Calculated properties

Crystal, Space group, Functional, Remark, Result, experiment
Zn3Pt4MgLa2, P-4m2, r2SCAN, -, mean Bader charge (La) 1.66 e; mean Bader charge (Mg) 1.55 e; mean Bader charge (Pt) -1.38 e; mean Bader charge (Zn) 0.21 e, -
CaAgS2O8, P-1, r2SCAN, -, mean spins with what they induce (Ag) 1 μB, -
RhCr2N, P-6m2, r2SCAN, -, states at the Fermi level per eV per atom of its element (Cr 3d) 0.70; states at the Fermi level per eV per atom of its element (Rh 4d) 0.74; states at the Fermi level per eV per atom of its element (N 2p) 0.26, -
Al4Rh5Hf, P4/mmm, r2SCAN, -, mean interband ε2 from 800 to 2500 nm 27, -
Y3CeCs4Se8, R-3m, r2SCAN+rVV10, -, volume 32.7 Å³/atom, -
GaAu2Mg3, P4/mmm, r2SCAN, -, unscreened plasma energy of free electrons 8.31 eV; least unscreened plasma energy over polarisations 8.00 eV; lowest plasmon 10.26 eV; plasmonic quality −ε1/ε2 at 633 nm 3.2; sunlight absorbed by an opaque piece 12 %; daylight through a 10 nm film 26 %, -
α-cadmium diphosphide, -, HSE06, -, computed least direct gap 2.43 eV; computed band gap with spin-orbit coupling 2.10 eV, "CdP2 (P43212): band gap = 2.02 eV (single crystal, 293 K)"
WTaS4, Cmm2, r2SCAN+rVV10, elastically unstable, density 7.20 g/cm³, -
IrNb, P21/m, r2SCAN, "metallic, and in good metals electrons carry most of the heat", electronic thermal conductivity by Wiedemann Franz at 300 K (PBEsol) 32 W/(m K); bulk over shear modulus 2.78; longitudinal sound speed 5.07 km/s; transverse sound speed 2.50 km/s; mean sound speed 2.81 km/s; Debye temperature 331 K; minimum lattice thermal conductivity 0.88 W/(m K), -
C13H14Cl2N2Pb, P21/m, r2SCAN+rVV10, -, bulk over shear modulus 3.87; longitudinal sound speed 3.00 km/s; transverse sound speed 1.31 km/s; mean sound speed 1.48 km/s; Debye temperature 200 K; minimum lattice thermal conductivity 0.64 W/(m K), -
OsAmRa2O6, Fm-3m, r2SCAN, -, field gradient Vzz (Ra) -1.53 ×10²¹ V/m²; field gradient's asymmetry (Ra) 0.00; field gradient Vzz (O) 5.98 ×10²¹ V/m²; field gradient's asymmetry (O) 0.00; quadrupole coupling size (O) 3.70 MHz; highest NQR line (O) 1.11 MHz, -
PdIr5V2, Amm2, r2SCAN, -, unscreened plasma energy of free electrons 3.91 eV; least unscreened plasma energy over polarisations 3.76 eV; sunlight absorbed by an opaque piece 34 %; daylight through a 10 nm film 7 %; width of hyperbolic range 0.00 eV; mean interband ε2 from 800 to 2500 nm 55, -